Computed values

MACE-MPA-0 (machine-learned potential) gives the cadmium zinc selenide CdZn6Se7 (R3m, no. 160) a mean atomic volume of 24.6 Å³ per atom. SevenNet-l3i5 (machine-learned potential) gives the calcium magnesium selenide CaMgSe2 (R-3m, no. 166) a bulk elastic modulus of 54 GPa. DFT (PBEsol) gives MgScPtRh (F-43m) an E_f of -0.92 eV atom⁻¹. TPSS gives Heusler MgNi2In an E_f of -0.18 eV atom⁻¹. HSE03 predicts that intermetallic ScZr4Cu (P4/mmm, no. 123) has an average DOS within approximately ±0.2 eV of the Fermi level of 1.073 states/eV per atom. DFT (PBEsol) gives Pb3SeTe2 (Immm) an E_f of -0.42 eV atom⁻¹. SevenNet-0 (machine-learned potential) gives Nb4ZnGaC2 (P-6m2) a mean atomic volume of 14.8 Å³ per atom. PET-OMat-S (machine-learned potential) gives Y3ScCu4 (P4/mmm) a mean atomic volume of 19.9 Å³ per atom. r2SCAN meta-GGA gives Ba3Sr3As4P2 (P-62m, no. 189) a calculated direct band gap of 0.929 eV. PBEsol+U gives the neodymium ruthenium silicide NdRuSi3 (I4mm, no. 107) (remark: doubtful: the cell isn't fully relaxed) a mean atomic volume of 17.5 Å³ per atom. r2SCAN meta-GGA predicts that Ca3Al2O6 (I4/mmm) (at 6 GPa) has a calculated direct band gap of 3.311 eV. r2SCAN meta-GGA gives Ru3Zn (P-6m2) a calculated band gap Eg of 0.00 eV. WC gives GeSiC2 (R3m, no. 160) (+2.4% shear deformation between [1-100] and [0001]) (remark: doubtful: the gap is so narrow that the bands may be crossed or inverted) a calculated band gap Eg of 0.09 eV. MACE-MPA-0+D3(BJ) (machine-learned potential) predicts that Ba3SSe2 (P-3m1) has an E_f of -2.13 eV atom⁻¹. DFT (PBEsol) gives TaNbAs2O10 (Amm2, no. 38) a bulk elastic modulus of 101 GPa. DFT (PBEsol) predicts that intermetallic SrBaAl2 (Amm2, no. 38) (remark: without LO-TO splitting) has a highest-frequency Γ mode without LO–TO splitting of 315 cm-1. r2SCAN meta-GGA predicts that Zr4GaN2S (P-6m2) has a phonon-induced electrical resistivity parallel to the basal plane at room temperature of 27.66 uOhm cm, a phonon-limited resistivity along the c axis at room temperature of 104.1 uOhm cm, a total EPC strength λ of 0.504 and an electron mean free path at room temperature of 4.907 nm. As measured, unstrained SiC (P3m1) has a volume of 10.34 Å³/atom (diffraction). SevenNet-l3i5 (machine-learned potential) predicts that 10H-silicon carbide (P3m1, no. 156) (+0.5% [0001] uniaxial strain) has a mean atomic volume of 10.5 Å³ per atom. HSE06 hybrid DFT gives intermetallic BaCa2Zn (P4/mmm, no. 123) a lowest zone-center optical phonon frequency (negative if imaginary) of 42.05 cm-1. HSE06 hybrid DFT predicts that the rubidium potassium sodium iodide RbK2NaI4 (P2/m, no. 10) has an E_f of -1.62 eV atom⁻¹. HSE06 hybrid DFT predicts that CaAuSi3 (I4mm) (on the lattice of CaCuSi3) has a calculated band gap Eg of 0.00 eV. r2SCAN meta-GGA gives the barium copper germanide BaCuGe3 (I4mm, no. 107) an E_f of -0.37 eV atom⁻¹. LDA+U+SOC gives the palladium nickel fluoride PdNiF6 (R-3, no. 148) (+2.25% shear deformation between [0001] and [11-20]) a maximum site-projected spin moment of 1.827 μB and a largest absolute orbital contribution to an atom's magnetic moment of 0.299 μB. WC gives Pt2Mo-type VNi2 an E_f of -0.27 eV atom⁻¹. r2SCAN meta-GGA gives VTa3CN3 (P3m1, no. 156) an E_f of -1.06 eV atom⁻¹. HSE06 hybrid DFT predicts that intermetallic CuPtAl2 (Cmmm, no. 65) has a θD from the mean sound velocity of 334.4 K. GFN1-xTB (tight binding) predicts that AlGa2PAs2 (I-4m2, no. 119) has a lowest zone-center optical phonon frequency (negative if imaginary) of 60.89 cm-1. DFT (PBEsol) predicts that the barium zirconium nitride BaZrN2 (P4/nmm, no. 129) (under 12 GPa pressure) has a mean atomic volume of 16.2 Å³ per atom. r2SCAN meta-GGA predicts that the cadmium mercury sulfide CdHg2S3 (Cmc21, no. 36) has a directional harmonic mean hole mass ⟨1/mh*⟩⁻¹ of 0.166 m₀. As measured, CaF2 (fluorite, Fm-3m) has a highest zone-centre phonon of 323 cm⁻¹ (single crystal, 300 K, Raman spectroscopy). optB88-vdW predicts that orthorhombic calcium fluoride (remark: without LO-TO splitting) has a highest-frequency Γ mode without LO–TO splitting of 416 cm-1. DFT (PBEsol) gives intermetallic ScPdAuZn (F-43m, no. 216) an E_f of -0.70 eV atom⁻¹. DFT (PBEsol) gives the lanthanum yttrium selenide LaY3Se8 (Cm, no. 8) an electron band mass of 0.37 m₀.